Simulation summary

At the MS2 level, a sheet of Mo₂S₃Se (remark: doubtful) shows an ionization potential (IP) of 6.16 eV. At the PBE+D3(BJ) level, WMo₃S₅Se₃ (space group #6) (+1% uniaxial deformation along [010]) shows a V/N of 18.4 A^3/atom. At the DFT-PBEsol level, CaMnAsBr (space group Pmm2) (remark: not the ground state) shows a V/N of 23.5 A^3/atom. According to DFT-PBE, GeSi₂N₄ (space group #11) (ε_biax = +1% in the (010) plane) has a calculated band gap of 3.57 eV. According to DFT-PBEsol, Li₂MnCoAs₂ (space group #115) (ε_biax = +1.2% in the (001) plane) (remark: doubtful) has a D(E) averaged from about 0.2 eV below to about 0.2 eV above EF of 0.591 states/eV per atom, a DOS spin polarization near EF of -8.11 % and a largest atomic spin magnetic moment of 2.421 μ_B. According to HSE06@PBE, a sheet of CdZnCl₄ (ε_biax = +2.4% in plane) has a calculated band gap of 5.19 eV. According to revPBE, CsCl-type NiMn (-4.5% uniaxial deformation along [111]) has a V/N of 12.4 A^3/atom. Experimentally, unstrained NiMn (Pm-3m) has a volume of 13.23 Å³/atom (diffraction). At the GW (G0W0@PBEsol) level, sodium bromide (space group #221) (at the lattice parameters of NaCl) shows a calculated band gap of 5.65 eV. Experiment gives unstrained NaBr (rock-salt, Fm-3m) a band gap of 7.5 eV (approximate). According to PBE+U, BeCoCrO₄ (space group #62) has a net magnetization of 0.43 Bohr magnetons per atom. At the DFT-PBEsol level, Pb₂CdSn₃Te₆ (space group #123) (+0.5% uniaxial deformation along [110]) shows an energy relative to the unstrained structure of 0.128 meV per atom and a σ_uniaxial (tensile > 0) of 0.551 GPa. According to DFT-r2SCAN, tetragonal yttrium dicarbide (space group #139) has a V/N of 13.9 A^3/atom. As measured, it has a volume of 13.95 Å³/atom (diffraction). At the DFT-PBEsol level, ScTiCu₂ (space group #123) (ε_biax = -3.6% in the (001) plane) shows a net magnetization of 0.15 Bohr magnetons per atom. According to DFT (LDA), vacancy-ordered double perovskite Rb2TiCl6 (space group Fm-3m) has a V/N of 24.2 A^3/atom. Experiment gives Rb2TiCl6 (Fm-3m) a volume of 27.13 Å³/atom (diffraction). At the DFT-r2SCAN level, Y₂SiGeO₇ (space group #8) (-3% uniaxial deformation along [010]) shows an energy relative to the unstrained structure of 3.775 meV per atom and a σ_uniaxial (tensile > 0) of -2.727 GPa. According to HSEsol, wurtzite ZnS (space group P63mc) (started as wurtzite) has a calculated lowest direct bandgap of 3.311 eV. Measurements on it find a band gap of 3.91 eV (2H, 2 K, gap at Gamma). According to CHGNet 0.3.0 (machine-learned potential), W₂MoSi₆ (space group #21) has a minimum optical phonon frequency ω_min at the Γ point (imaginary modes negative) of 45.11 1/cm.